DFT results

A film with its surfaces parallel to the (001) planes of VC (about 8 Å thick, with W for the outermost V) was studied in rev-vdW-DF2, where its density of states within about 0.2 eV of the Fermi level equals 0.538 states/eV per atom. Within GGA-PBEsol, a two-dimensional (2D) nanosheet of TaSn2S5Te is found to have a density of states within about 0.4 eV of the Fermi level of 0.233 states/eV per atom. Within r²SCAN, Na3ZrF8 [Cmcm, no. 63] is found to have a theoretical widest gap near the Fermi level of 6.369 eV and a theoretical gap between filled and empty levels of 0.000 eV. Within LDA, Si2CGe [Cm] is found to have a density of states within about 0.4 eV of the Fermi level of 0.118 states/eV per atom. Neutral V(O) (next to 2 Al and 1 Ga) in ordered In0.5Ga0.5AlO3 [Cm, no. 8] (30-atom cell) was studied in HSE06@PBE, where its theoretical widest gap near the Fermi level equals 2.901 eV and its theoretical gap between filled and empty levels equals 2.901 eV. ordered AlTe0.5Se0.5 [P-6m2, no. 187] was studied in PET-OMat-S+D3(BJ) (machine-learned potential), where its volume equals 27.5 Å³/atom. When SrHfO3 (cubic perovskite, Pm-3m) is measured, the band gap is 6.1 eV. SrHfO3 [Cmcm] was studied in HSE06@PBE, where its theoretical widest gap near the Fermi level equals 5.795 eV and its theoretical gap between filled and empty levels equals 5.795 eV. Within SevenNet-l3i5+D3(BJ) (machine-learned potential), ordered Mg0.5Hg0.25Zn0.25Se [Cm, no. 8] (remark: without LO-TO splitting) is found to have a top optical phonon of 288 cm-1. Within r²SCAN, neutral V(Ba) (site 2 of 2) in Ba3ZrTi2O9 [Cmm2, no. 35] (30-atom cell) (remark: doubtful) is found to have a net spin moment of the cell of 2 μB. In the lab, VOCl (Pmmn) shows a formation enthalpy of -144 kcal/mol (298 K). VOCl [Pmmn, no. 59] was studied in PBE+D3(BJ), where its energy of formation equals -1.82 eV/atom. Measurements on Al (Fm-3m) find a vacancy formation energy of 0.67 eV (monovacancy). Within EAM (force field), neutral V(Al) in face-centered cubic Al (27-atom cell, from the pure elements) is found to have a defect formation energy of 0.73 eV. Within LDA, Li4C2P3N [Amm2, no. 38] (remark: doubtful) is found to have a hole mass (harmonic mean over directions) of 0.134 m_e. Sr4Nb2TiPbO12 [P4/mmm, no. 123] was studied in GGA-PBE, where its energy of formation equals -2.70 eV/atom. Within r²SCAN, CoAl3 [Pm-3m, no. 221] (remark: doubtful) is found to have a mean Fermi velocity of 5.787 10⁵ m/s. A two-dimensional (2D) nanosheet of 1T-TiSe2 [P-3m1, no. 164] (4 layers) was studied in GGA-PBEsol, where its density of states within about 0.2 eV of the Fermi level equals 0.311 states/eV per atom. Within GGA-PBE, the (11-20) surface of Li4Mg2AuGa [R3m] (4.6 Å film) (remark: doubtful) is found to have a density of states within about 0.2 eV of the Fermi level of 0.307 states/eV per atom. Within LDA, a neutral Ar interstitial in Ge [Ia-3] (32-atom cell, from the pure elements) (remark: doubtful: it includes the strain energy of another functional's geometry) is found to have a defect formation energy of 2.97 eV. The (0 0 1) surface of naquite (FeSi) (11.1 Å film) was studied in GGA-PBEsol (remark: doubtful), where its work function equals 4.66 eV. LaPtGe(1 1 0) [I41md, no. 109] (6.1 Å film) was studied in r²SCAN, where its work function equals 3.56 eV. Measurements on TaSe2 (P63/mmc) find a work function of 5.5 eV (film, 4 layers, in-situ ultraviolet photoemission). Within r²SCAN, a two-dimensional (2D) nanosheet of TaSe2 [C2/m, no. 12] (2 layers) is found to have a work function of 5.10 eV. Within GGA-PBEsol, LiCo2GaO4 [C2/m, no. 12] is found to have a lowest optical phonon at the zone centre (negative if imaginary) of -88.93 cm⁻¹. InAl2P3(11-20) [P3m1, no. 156] (6.0 Å film) was studied in LDA (remark: doubtful: it includes the strain energy of another functional's geometry), where its surface energy equals 1.00 J/m2. Neutral V(N) (site 1 of 4) in ordered Ga0.5Al0.5N [Cm, no. 8] (under -3.6% of biaxial strain in the (100) plane ({0001} on the underlying hexagonal axes), 32-atom cell) was studied in r2SCAN+D4 (remark: doubtful: the moment doesn't fit the electron count, so bands are partly filled on this k-mesh), where its net spin moment of the cell equals 0.875 μB and its largest spin moment on one atom equals 0.052 μB. Within r²SCAN, ordered In0.5Al0.5N(0 1 0) [Pna21, no. 33] (6.6 Å film) is found to have an electron affinity of 4.06 eV.